Simulation summary

Formula & Symmetry & System & lab value & Theory & Remark & Cell volume per atom [Å³ per atom] \\
\hline
CaCu4Tl intermetallic & F-43m & - & - & MACE-MPA-0 (machine-learned potential) & - & 16.4 \\
Nb2OsNiSn2 & I-42d & - & - & r2SCAN+rVV10 & - & 18.8 \\
In2B4As3Bi3 & P3m1 & - & - & DFT (r2SCAN) & - & 22.0 \\
tantalum niobium carbide (TaNbC) & P31m & - & - & r2SCAN+SOC & - & 13.9 \\
nickel boride (NiB) & Pnma & - & NiB (Cmcm): volume 8.02 Å³/atom (diffraction) & MACE-MPA-0 (machine-learned potential) & - & 7.9 \\
MoPt2 & Immm & -1% uniaxial strain along [010] & unstrained MoPt2 (Immm): volume 14.77 Å³/atom (diffraction) & DFT (r2SCAN) & - & 15.1 \\
scandium gallium aluminum nitride (ScGaAl2N4) & Cmmm & at 16 GPa & - & DFT-PBEsol & - & 8.8 \\
Mg2Zn2SeTe3 & P-4m2 & - & - & PBEsol+D3(BJ) & - & 27.9 \\
nickel silver telluride (NiAgTe) & F-43m & - & - & DFT (LDA) & - & 17.8 \\
Rh & R-3m & - & Rh (Fm-3m): volume 13.75 Å³/atom (diffraction) & SCAN & - & 13.5 \\
Sn2PtSSe5 & P3m1 & at 4 GPa & - & rev-vdW-DF2 & - & 22.2 \\
Ti3C2N & Immm & - & - & hybrid DFT (HSE06) & - & 9.7 \\
Sc4NS3 & Cmmm & - & - & hybrid DFT (HSE06) & - & 16.0 \\
hexagonal perovskite Ba5Ta4O15 & - & +3% biaxial strain in the (0001) plane & unstrained Ba5Ta4O15 (P-3m1): volume 14.29 Å³/atom (298 K, diffraction) & DFT-PBEsol & - & 14.6 \\
BaMgPtGe2 & I-4m2 & - & - & DFT-PBEsol & - & 21.5 \\
K4H3F & I4/mmm & at 3 GPa & - & r2SCAN+D3(BJ) & - & 18.4 \\
BaInZnGa2 intermetallic & F222 & - & - & r2SCAN+D3(BJ) & - & 23.2 \\
Nb3W2Mo intermetallic & P2/m & +2.25% uniaxial strain along [001] & - & DFT-PBEsol & - & 16.5 \\
lanthanum lutetium oxide (La3LuO6) & P3m1 & - & - & DFT (LDA) & - & 14.7 \\
chromium nitride (Cr3N) & P6322 & - & - & HSE12s & - & 9.5 \\
hexagonal perovskite BaNiO3 & - & -1% uniaxial strain along [0001] & unstrained BaNiO3 (P63/mmc): volume 13.20 Å³/atom (diffraction) & r2SCAN+rVV10 & - & 12.9 \\
FeRh2In & R-3m & +1% biaxial strain in the (0001) plane & - & DFT-PBEsol & not the ground state & 14.8 \\
MgPt2Zn3 intermetallic & Cmmm & - & - & hybrid DFT (HSE06) & - & 16.4 \\
Cu2HgSiS4 & Pc & - & - & N12 & - & 18.9 \\